First-principles data

SbP, neutral vacant antimony site (VSb) in a sheet, supercell of 32 atoms at an in-plane biaxial strain of +4.5%; PBEsol (remark: doubtful); electron work function: 4.22 eV
W₃MoS₈ (P6̄m2), scandium atom occupying a molybdenum lattice site (ScMo), 1 out of 4; SevenNet-l3i5+D3(BJ) (machine-learned potential); substitution energy E_sub: -0.43 eV
PdNiSi2 (Pmn21), (010) surface, 16.1 Å film; r²SCAN (remark: doubtful: it includes the strain energy of another functional's geometry); E_surf: 1.82 J m⁻²
Cd₄SSeTe₂ (010) surface (Cm), 11.0 Å thick film; MACE-MPA-0+D3(BJ) (machine-learned potential); E_surf: 0.35 J m⁻²
α-quartz GeO₂, neutral vacant germanium site (VGe), periodic cell with 27 atoms; LDA (remark: doubtful); maximum local spin moment: 0.630 μB
fcc Yb (Fm-3m), (001) surface, 21.5 Å film; r²SCAN; mean nearest-neighbour distance: 3.798 Å; z_max − z_min of the slab's atomic positions: 18.91 Å; shortest nearest-neighbor distance: 3.797 Å
In₂AlGaAs₃Sb (Pm); r²SCAN; theoretical E_gap (HOMO-LUMO): 0.016 eV
ZrTaSnS₆ (Cm); PBE+D3(BJ); density of states within about 0.2 eV of the Fermi energy: 0.244 states/eV per atom
calcite-type GaBO₃, neutral vacant oxygen site (VO), periodic cell with 40 atoms; HSE03; theoretical widest gap in the density of states around EF: 4.195 eV; theoretical E_gap (HOMO-LUMO): 4.195 eV
CoNi3GeSi3 (Pm), neutral Ge-on-Ni antisite (next to 2 Co, 2 Ge, 2 Ni and 4 Si), 32-atom cell; PBEsol; average outward displacement of the defect's nearest neighbors: 0.065 Å; maximum host-atom displacement: 0.240 Å
Ti₂CN (101̄0) surface (R3̄m), 3.5 Å thick film; PW91; density of states within about 0.2 eV of the Fermi energy: 0.363 states/eV per atom
WMoSe₄ (C2/m), sheet, 1 monolayer; PET-OMat-S+D3(BJ) (machine-learned potential); cleavage energy: 0.55 J m⁻²
SrCu₂O₃ (100) surface (Cmmm), 3.9 Å thick film; r²SCAN; valence band maximum below the vacuum level: 4.47 eV
TiO₂ (P3₁21); PBE; volume: 20.1 A^3/atom [lab value: TiO2 (P42/mnm): volume = 10.41 Å³/atom (diffraction)]
TiCoPtAl (Pmmm); PET-OMat-S (machine-learned potential) (remark: doubtful: it relaxed to a cell whose proportions differ from the given one's by over 8%); ΔHf: -0.70 eV atom⁻¹
cotunnite-type CaH₂ (010) surface, 3.5 Å thick film; SCAN; conduction band minimum below the vacuum level: 1.68 eV
SrZn₂N₂ (112̄0) surface (P3̄m1), 7.1 Å thick film; PBE; E_surf: 0.98 J m⁻²
Ti₃Ta₂NbC₆ (100) surface (C2/m), 9.3 Å thick film; r²SCAN; density of states within about 0.2 eV of the Fermi energy: 0.422 states/eV per atom
FeAs2 (Pnnm), (010) surface, 9.0 Å film; PBEsol (remark: doubtful: it includes the strain energy of another functional's geometry); E_surf: 1.64 J m⁻²
TiCrCN (112̄0) surface (R3m), 5.9 Å thick film; PBEsol (remark: not the ground state); density of states within about 0.2 eV of the Fermi energy: 0.697 states/eV per atom; maximum local spin moment: 0.000 μB
Mg3P2 (Pn-3m), (111) surface, 3.5 Å film; r²SCAN; valence band maximum below the vacuum level: 4.34 eV
YGaAl₂N₄ (P4̄2m), lead atom occupying an aluminum lattice site (PbAl), 1 out of 8; PBEsol; net magnetic moment of the simulation cell (spin only): 0.924 μB; maximum local spin moment: 0.125 μB
rhombohedral Sb (101̄1) surface, 7.2 Å thick film; PBE; mean nearest-neighbour distance: 2.970 Å; z_max − z_min of the slab's atomic positions: 5.235 Å; shortest nearest-neighbor distance: 2.970 Å
NbTaSi2 (Pmm2); RPBE; density of states within about 0.4 eV of the Fermi energy: 0.395 states/eV per atom